Computed values

Q: What does GGA-PBEsol give for Ag4 S2 Si1 Sn1 Te4 (Cm) (+3.6% [010] uniaxial strain)?
A: The mean atomic volume is 27.5 A^3/atom.

Task: estimate the BEEF-vdW result for MnFePtCo intermetallic (Imm2).
Answer: magnetization M 0.00 Bohr magnetons per atom

Q: What does HSE give for Fe4 O13 Sb5 (P-1) (with the lattice vectors of Fe4As5O13)?
A: The magnetization M is 0.86 Bohr magnetons per atom.

Task: estimate the BEEF-vdW result for VPd3 intermetallic (Pm-3m) (ε = +4.5% along [001], all other strain components zero).
Answer: near-Fermi-level density of states (DOS, window half-width ≈ 0.2 eV) 1.347 states/eV per atom, spin polarization P close to the Fermi level 77.82 %, highest spin magnetic moment among all atomic sites 1.640 μ_B, strain energy per atom 18.82 meV per atom and axial stress under uniaxial loading (tensile positive) 8.443 GPa

Q: What does LC-ωPBE give for CdGa2S2Se2 (P1) (on the lattice of MnGa2S2Se2)?
A: The computed lowest direct band-gap energy E_dir is 7.826 eV, the Hill shear modulus is 25.93 GPa, the E_VRH is 66.48 GPa, the Poisson's ratio (Hill) is 0.282, the isotropic aggregate VP is 4.183 km s⁻¹ and the polycrystalline transverse sound velocity is 2.305 km s⁻¹.

Q: What does GGA-PBEsol give for CoPt4 (I4/mmm)?
A: The mean atomic volume is 14.2 A^3/atom.

Q: What does r²SCAN give for Rb2CoF6 (Fm-3m) (-1.2% uniaxial strain along [001])?
A: The highest spin magnetic moment among all atomic sites is 3.467 μ_B, the strain energy per atom is 0.159 meV per atom and the axial stress under uniaxial loading (tensile positive) is -0.254 GPa.

Task: estimate the optB86b-vdW result for NaAuO2 (sodium aurate) (Cmcm).
Answer: computed VBM–CBM gap 0.99 eV

Task: estimate the rVV10 result for C4H12Ag2N4O8Pt (P21/c).
Answer: conduction-band effective mass 1.78 m_e

Experimentally, MgO (Fm-3m) at ambient pressure has a volume of 9.31 Å³/atom (296 K, diffraction).
Task: estimate the WC result for MgO (Pm-3m) (at 8 GPa).
Answer: mean atomic volume 8.7 A^3/atom

Task: estimate the GGA-PBEsol result for Na3CrF6 (sodium hexafluorochromate(III)) (P-31c).
Answer: Hill shear modulus 17.87 GPa, E_VRH 46.56 GPa, C11 65.09 GPa, C12 31.38 GPa, C13 23.98 GPa and C33 65.55 GPa

Q: What does GGA-PBEsol give for the calcium zinc tungsten oxide Ca2ZnWO6 (I4/m) (with the lattice vectors of Sr2ZnWO6)?
A: The median photon energy hν for optical transitions is 6.513 eV.

Task: estimate the HSE result for the indium titanium oxide In2Ti2O7 (C2/m) (+2% biaxial strain in (001), no Poisson relaxation).
Answer: computed lowest direct band-gap energy E_dir 4.569 eV and average of the two in-plane principal stresses (tension taken as positive) 6.385 GPa

Task: estimate the PET-MAD-S 1.6 (machine-learned potential) result for W3Ta7 intermetallic (C2/m).
Answer: bulk modulus B0 163 GPa

Q: What does LDA give for C7H6As2 (P21) (with the lattice vectors of C7H6P2)?
A: The conduction-band effective mass is 2.19 m_e.

Q: What does r²SCAN give for Nb3Zr2W3 (Immm)?
A: The calculated density is 11.60 g/cc, the mean nearest-neighbour (NN) spacing is 2.755 Å, the lattice constant a is 3.284 Å, the unit cell dimension b is 4.753 Å, the cell length c is 18.57 Å and the mean bond length between the Zr site and its 14 nearest neighbours is 3.125 Å.